tetragonal TlS (#140) was studied in r²SCAN, where its lattice constant c equals 6.901 Å. Experimentally, it has a = 7.79, c = 6.8 Å (TlSe type (B37), tetragonal, X-ray diffraction).

CdI2-type GeI2 (#164) was studied in HSE06, where its lattice constant a equals 4.275 Å and its lattice constant c equals 7.538 Å. In experiments on it, a = 4.249 Å (CdI2 type).

rhodochrosite (MnCO3) (#167) was studied in revPBE+D3, Reuss's bound, as under hydrostatic pressure (remark: D3 may have made this false), where its bulk modulus equals 95 GPa. As measured, MnCO3 (R-3c) has a bulk modulus of 114 GPa (rhodochrosite, 300 K).

Within MS2, Na2WO4 (Fd-3m) is found to have a lattice constant a of 9.086 Å. When it is measured, a = 9.13 Å (298 K, time-of-flight neutron powder diffraction).

Within r²SCAN, Heusler Rh2MnGe (Fm-3m) is found to have a cohesive energy of 5.07 eV per atom.

Within optB86b-vdW, monoclinic CrCl3 is found to have a net moment of 0.8 μB per atom. When CrCl3 (rhombohedral low-temperature phase, R-3) is measured, the saturation moment per atom is 0.75 μB (in a saturating field, 2 K, magnetization).

EuBiW2O9 (#62) was studied in PBE+U, where its net moment equals 0.5 μB per atom.

DyAs (#225) was studied in B3LYP, where its lattice constant a equals 5.878 Å. In experiments on DyAs (Fm-3m), a = 5.78 Å (NaCl type).

Within HSE06, Ba3ThSe7 (#44) is found to have a computed band gap of 1.9 eV.

RbFeMo2O8 (#164) was studied in r2SCAN+rVV10, where its computed band gap equals 2.1 eV.

spinel CoCr2O4 (#227) was studied in MS2, where its net moment equals 0.0 μB per atom. In experiments on it, the saturation moment per atom is 0.0257 μB (spinel).

Within PBE, defect stannite HgIn2Te4 is found to have an elastic constant C33 of 30.1 GPa, an elastic constant C44 of 14.8 GPa and an elastic constant C66 of 21.4 GPa. Experimentally, it has a C33 of 44.7 GPa (defect stannite, single crystal, 77 K or room temperature, ultrasonic pulse superposition), a C44 of 21.4 GPa (defect stannite, single crystal, 77 K or room temperature, ultrasonic pulse superposition) and a C66 of 24.1 GPa (defect stannite, single crystal, ultrasonic pulse superposition).

Cs2ZnGe3S8 (#14) was studied in r2SCAN0 (remark: it relaxed far from the starting structure), where its computed band gap equals 4.3 eV. Experiment gives Cs2ZnGe3S8 (phase not stated) a band gap of 3.32 eV.

Within B3LYP, antifluorite Rb2O is found to have a volume of 27 Å³ per atom. Measurements on it find a volume of 25.52 Å³/atom (diffraction).

Within vdW-DF-cx, CoPdO2 delafossite is found to have a volume of 10 Å³ per atom.

beta-BeI2 was studied in vdW-DF-cx, where its volume equals 33 Å³ per atom. As measured, it has a volume of 33.01 Å³/atom (diffraction).

Within r²SCAN, Tl4CdI6 (#128) is found to have a cohesive energy of 2.30 eV per atom.

spinel ZnCr2Se4 was studied in PBE, where its volume equals 21 Å³ per atom.

Within TASK, SrMgF4 (#4) (on the r2SCAN structure) is found to have a computed band gap of 10.6 eV.

NaSi3BO8 (#2) was studied in r2SCAN+D3, where its bulk modulus equals 79 GPa. In the lab, NaSi3BO8 (P-1) shows a bulk modulus of 69.8 GPa (triclinic feldspar, B ordered in T1o, single crystal, 300 K, high-pressure single-crystal X-ray diffraction).

Within diffusion Monte Carlo, PbCl2-type SnCl2 (on the r2SCAN+rVV10 structure) is found to have a cohesive energy of 3.11 eV per atom. In experiments on it, the cohesive energy is 217 kcal/mol (298 K).

Within PBE+D3, perovskite YTiO3 (Pnma) (remark: the same as without the splitting, since it is a metal in PBE+D3) is found to have a highest phonon at Γ with LO-TO splitting of 532 cm⁻¹.

mohite (Cu2SnS3) was studied in vdW-DF-cx, where its volume equals 20 Å³ per atom. When it is measured, the volume is 20.11 Å³/atom (diffraction).

Within vdW-DF3-opt2, zinc-blende BeSe (F-43m) is found to have an energy of formation of -0.8 eV per atom.

monoclinic CrS was studied in optB88-vdW (remark: in its own antiferromagnetic order), where its net moment equals 0.0 μB per atom.

Within optB86b-vdW, Bi2O2Se (#139) is found to have a volume of 19 Å³ per atom. Measurements on it find a volume of 18.49 Å³/atom (diffraction).

Within LDA, rhombohedral B4C (#166) is found to have an energy of formation of 0.0 eV per atom. Experimentally, it has a formation enthalpy of -71.55 kJ/mol (298 K).

Within HSE06, inverse spinel NiFe2O4 (#74) is found to have a computed band gap of 2.6 eV.

CeCoIn5 (#123) was studied in AM05, where its spin moment of Ce equals 0.00 μB and its spin moment of Co equals 0.00 μB.

Within vdW-DF-cx, InBr (#63) is found to have a volume of 31 Å³ per atom. Experiment gives InBr (Cmcm) a volume of 32.67 Å³/atom (diffraction).

rock-salt SrSe (on the r2SCAN+rVV10 structure) was studied in r2SCAN+rVV10 with independent particles and G0W0's gap, where absorption reaches 1 per μm (remark: by direct transitions alone, 0.64 eV above the indirect gap), where its computed optical gap equals 4.65 eV. In the lab, it shows an optical gap of 3.73 eV (NaCl type, 300 K, absorption edge).

Within B3LYP, LiNO3 (R-3c) is found to have a computed least direct gap of 5.81 eV.